DFT results

According to DFT-PBE, Ni2B [I4/mcm] (-2% biaxial strain in the (100) plane) has a mean atomic volume of 9 Å^3/atom. In the lab, unstrained Ni2B (I4/mcm) shows a volume of 8.82 Å³/atom (diffraction).

According to revPBE, tetragonal WGeSi [I4mm] (remark: doubtful: it includes the strain energy of another functional's geometry) has a heat of formation of 0.0 eV per atom.

According to LAK, tetragonal Ba2NbTaO6 [P4/mmm] has a N(E) within ~0.2 eV of EF of 0.251 states/eV per atom.

At the DFT-PBE level, orthorhombic Ni5Al3 [Cmmm] ((001) in-plane biaxial strain of -1%) (remark: doubtful: the k-mesh, or the interpolation on it, may be too coarse) shows a N(E) within ~0.2 eV of EF of 0.479 states/eV per atom.

At the DFT-PBE level, dolomite-type SrB2SnO6 ((0001) in-plane biaxial strain of +2%) shows a lowest Γ-point phonon frequency excluding acoustic modes (imaginary reported as negative) of 113.6 cm⁻¹, an average high-frequency dielectric constant of 3.245, a directionally averaged long-wavelength refractive index of 1.801 and a birefringence (ne − no) of -0.179.

According to PET-OMAD-S (machine-learned potential), rhombohedral Ta5Nb3C8 [R3m] (-0.75% [0001] uniaxial strain) has a mean atomic volume of 11 Å^3/atom.

According to rVV10, wurtzite CdTe has a mean atomic volume of 37 Å^3/atom. In experiments on CdTe (F-43m), the volume is 34.01 Å³/atom (diffraction).

According to DFT-PBEsol, Y2HfGeO7 [Cm] (+1.6% uniaxial strain along [010], other dimensions held) has an average nearest-neighbor distance of 1.914 Å, a minimum distance from Ge to its nearest neighbors of 1.750 Å and a largest Ge–ligand distance in the first coordination shell of 1.806 Å.

According to DFT-PBEsol, TaWCN [P3m1] has a N(E) within ~0.2 eV of EF of 0.089 states/eV per atom, a polycrystalline shear modulus in the Voigt-Reuss-Hill approximation of 263.8 GPa, a Hill-averaged Young's modulus of 642.0 GPa, a single-crystal elastic constant C11 of 687.0 GPa, a single-crystal elastic constant C12 of 236.1 GPa and a single-crystal elastic constant C13 of 167.8 GPa.

According to LDA (VWN)+U, orthorhombic CoNiF4 [Cmmm] has a largest local spin magnetic moment μ_spin of 2.736 μB.

At the r2SCAN+rVV10 level, rhombohedral NbSSe [R3m] shows a N(E) within ~0.2 eV of EF of 0.855 states/eV per atom and a mean Fermi velocity ⟨vF⟩ of 2.386 10⁵ m/s.

At the DFT (LDA) level, monoclinic RbKAu6S4 [Cm] shows an average electron effective mass of 0.35 m₀.

According to DFT (LDA), orthorhombic ZrTiO4 [Cmmm] (+1% biaxial strain parallel to (001), zero out-of-plane strain) (remark: doubtful) has an average electron effective mass of 0.88 m₀.

According to DFT-PBEsol, cubic Zr6PdZn [Pm-3] has a mean atomic volume of 20 Å^3/atom.

According to DFT-PBE, rhombohedral Ga3Al2As4Sb [R3m] has a mean atomic volume of 25 Å^3/atom.

According to rev-vdW-DF2, orthorhombic Ru2Cl5Br [Amm2] ((001) in-plane biaxial strain of -3%) (remark: doubtful) has a strain energy Es of 11.01 meV atom⁻¹.